Simulation summary

Compound & Symmetry & experimental value & Method & Remark & Result \\
\hline
Sr2ZnIrO6 & I4/m & - & DFT-r2SCAN & - & V/N 12.4 Å³/atom \\
CuFeO5P & No. 15 & - & a study of an altermagnet's splitting in HSE06 (with r2SCAN's k-mesh correction) & from a coarse k-mesh & average altermagnetic spin splitting (HSE06) 0.086 eV \\
NaBeP & P4/nmm & - & DFT-r2SCAN & - & optical permittivity ε_opt 6.66; lowest zone-centre optical mode frequency 161 cm^-1; highest zone-centre phonon wavenumber with the longitudinal-optical (LO) correction 607 cm^-1 \\
Al2Hf6O & No. 139 & - & DFT-r2SCAN & - & ρ_calc 11.36 g cm⁻³; signed distance to the hull of all other phases (positive above) 160 meV per atom; crystal binding energy relative to isolated atoms 6.08 eV/atom; DOS(EF) 0.73 per eV per atom \\
Al6MgP6Te & No. 173 & - & DFT-r2SCAN & - & ρ_calc 2.69 g cm⁻³; crystal binding energy relative to isolated atoms 3.99 eV/atom \\
ThBi2O4Cl2 & No. 139 & - & DFT-r2SCAN & - & V/N 17.6 Å³/atom \\
BiSnCs & No. 44 & - & PBE0 & - & V/N 43.8 Å³/atom \\
NiWO4 & P-421m & NiWO4 (P2/c): smallest direct gap = 3.0 eV (nanostructure, UV-Vis-NIR absorbance) & r2SCAN+U & - & computed direct gap Eg^dir 2.92 eV \\